First-principles data

crystal	symmetry	case	method	remark	calculated direct gap E_g,dir [eV]	measured
ordered Ga0.25Sc0.25In0.5N	I-4m2	-	PBEsol	doubtful: the gap is so narrow that the bands may be crossed or inverted	0.589	-
wurtzite ZnO	P6_3mc	-	HSE06	-	2.515	band gap = 3.4 eV (298 K)
lithium scandium sulfide (LiScS2)	R-3m	under 4 GPa pressure	HSE06	-	3.654	-
ZrSiC2	P3m1	-	PBEsol	-	0.824	-
ordered Mg0.5Zn0.5Se	R-3m	-	GW (G₀W₀@PBEsol)	-	1.537	-
antifluorite Be2C	-	-	HSE06@PBE	-	5.101	-
ceria (CeO2)	Fm-3m	(001) in-plane biaxial strain of +1%	PBEsol	-	1.990	unstrained CeO2 (cubic fluorite, Fm-3m): smallest direct gap = 3.27 eV (powder, UV-vis absorption)
ordered ZnS0.5Se0.5	P-4m2	-3% equibiaxial strain in (001), other strain components zero	r2SCAN+rVV10	-	2.365	-
RbLaO2	R-3m	at 2.5 GPa	PBEsol	-	3.264	-
rhombohedral perovskite LaAlO3	-	(0001) in-plane biaxial strain of +1%	PBE0@PBE	-	6.747	unstrained LaAlO3 (R-3c): band gap = 5.6 eV (single crystal, optical measurement)
ordered In0.25Sc0.25Al0.5N	I-4	keeping the InGaAl2N4 lattice	PBEsol	-	3.095	-
LaBi2O4Cl	P4/mmm	-	revTPSS	-	1.559	LaBi2O4Cl (P21/c): band gap = 2.79 eV (powder, optical absorption edge)
titanium palladium silicide (TiPdSi)	F-43m	keeping the HfPdSi lattice	GW (G₀W₀@PBEsol)	-	1.690	-
ordered Ge0.25Si0.75	P-4m2	(001) in-plane biaxial strain of -2.4%	SCAN	-	0.936	-
lithium antimonide (Li3Sb)	Fm-3m	+1.6% [110] uniaxial strain	GW (G₀W₀@PBEsol)	-	3.105	Li3Sb (Fm-3m): smallest direct gap = 3.1 eV (film, optical)
zinc-blende AlAs	F-43m	+1% axial strain along [001] at fixed cross-section	PBE+D3	doubtful	1.834	unstrained AlAs (F-43m): smallest direct gap = 3.1 eV
rock-salt CaS	Fm-3m	+2% [001] uniaxial strain	GW (G₀W₀@PBE)	-	4.993	unstrained CaS (Fm-3m): smallest direct gap = 5.3 eV
half-Heusler LuNiSb	-	-	PBEsol	-	1.241	-
2H-AgInO2	P6_3/mmc	-	PBE+D2	-	1.087	AgInO2 (3-layer polytype, R-3m): smallest direct gap = 3.0 eV (powder, diffuse reflectance)
InAlPAs	P3m1	+2.4% biaxial strain in the (0001) plane, other dimensions held	HSE06@PBE	-	1.682	-
rock-salt PbSe	-	+2.4% [001] uniaxial strain	GW (G₀W₀@PBEsol)	-	0.643	unstrained PbSe (rocksalt, Fm-3m): smallest direct gap = 0.29 eV (300 K)
RbLaS2	R-3m	-	HSEsol	-	3.656	-
cubic BP	-	+2% [111] uniaxial strain	HSE06@PBE	-	3.955	BP (F-43m): smallest direct gap = 4.25 eV (film, photo- and electroreflectance)
rock-salt SrS	Fm-3m	+0.75% biaxial strain in the (001) plane	PBE+D3(BJ)	-	2.961	unstrained SrS (NaCl structure, Fm-3m): smallest direct gap = 4.83 eV (2 K, at X)
CuPt-ordered In0.5Ga0.5P	R3m	-	HSE06@PBE	-	1.453	band gap = 1.85 eV (CuPt-ordered, 298 K, ordered alloy, smallest gap observed)
BN	Fmm2	-	HSE06@PBE	-	5.916	BN (hexagonal layered, P63/mmc): smallest direct gap = 6.36 eV (film, 300 K, photocurrent excitation spectroscopy)
sodium indium selenide (NaInSe2)	R-3m	-	HSE06@PBE	-	2.062	-
ordered ZnSe0.5Te0.5	P-4m2	under 2 GPa pressure	PBE0@PBE	-	2.704	ZnSe0.5Te0.5 (alloy, F-43m) at ambient pressure: band gap = 2.3 eV
BaAlGeH	P3m1	-	LDA (VWN)	-	1.161	-
chalcopyrite ZnSiAs2	I-42d	-	HSE06@PBE	-	1.755	smallest direct gap = 2.13 eV (300 K, A transition, electroreflectance)
wurtzite MgSe	P63mc	-	optB88-vdW	-	2.753	MgSe (zincblende, F-43m): band gap = 4.0 eV
GaBP2	P3m1	+3.6% equibiaxial strain in (0001), other strain components zero	SCAN	-	1.002	-